Calculated properties

With DFT-HSE06, we obtain for GdYFeSc3O6(O2)3 [P1] a calculated direct band gap of 3.83 eV.

Calculations on Na2BeI4 [I-42m] with DFT-HSE06 yield a calculated direct band gap of 5.05 eV.

Calculations on Pd4Ni5Zr3 [P-3m1] with DFT-r2SCAN yield a heat of formation of -0.58 eV/atom.

With r2SCAN+rVV10, we obtain for Al3InMg2Te4Se4 [P1] a mass density of 4.33 g/cc and an atomisation energy per atom of 3.60 eV/atom.

Calculations on CdAg2SiO4 [Pc] with DFT-HSE06 yield a calculated direct band gap of 1.87 eV and a calculated band gap with SOC of 1.75 eV.

With DFT-PBEsol, we obtain for Ir4Rh [I4/m] a net spin moment of 0.00 μB per atom.

Calculations on NiB4 [R-3m] with DFT-r2SCAN yield an average volume per atom of 7.3 Å³/atom.

With DFT-HSE06, we obtain for MoEu2O6 [C2/c] a calculated direct band gap of 2.12 eV.

With DFT-r2SCAN, we obtain for Ir7Er3CaSi7 [P4/nmm] an average volume per atom of 16.8 Å³/atom.

With DFT-r2SCAN, we obtain for BeZnSiO4 [R3c] a heat of formation of -2.50 eV/atom.

Calculations on BPSeS2 [P-1] with DFT-HSE06 yield a calculated direct band gap of 3.57 eV and a calculated band gap with SOC of 3.46 eV.

Calculations on Mn8LaSr7Se8O48 [P1] with r2SCAN+U (remark: the magnetic order is undecided) yield a net spin moment of 0.01 μB per atom.

With DFT-r2SCAN, we obtain for K3BiO [P1] a heat of formation of -0.95 eV/atom.

In the lab, GaSe (P-6m2) shows an ionisation energy of 5.4 eV (ultraviolet photoemission in ultrahigh vacuum). In the lab, GaSe (phase not stated) shows an electron affinity of 3.35 eV. With r2SCAN+rVV10, we obtain for β-GaSe(0001) [P63/mmc] a semilocal EA of 3.85 eV and an ionization energy (IE) calculated with a semilocal XC functional of 5.13 eV.

With DFT-r2SCAN, we obtain for AlCuPt3Ba4Si3 [R3] a bulk elastic modulus of 67 GPa.

In experiments on AlCo (Pm-3m), the density is 6.04 g/cm³. With DFT-r2SCAN, we obtain for beta-AlCo (spin-unpolarized) a mass density of 6.34 g/cc and a density of states at the Fermi energy of 0.306 per eV per atom.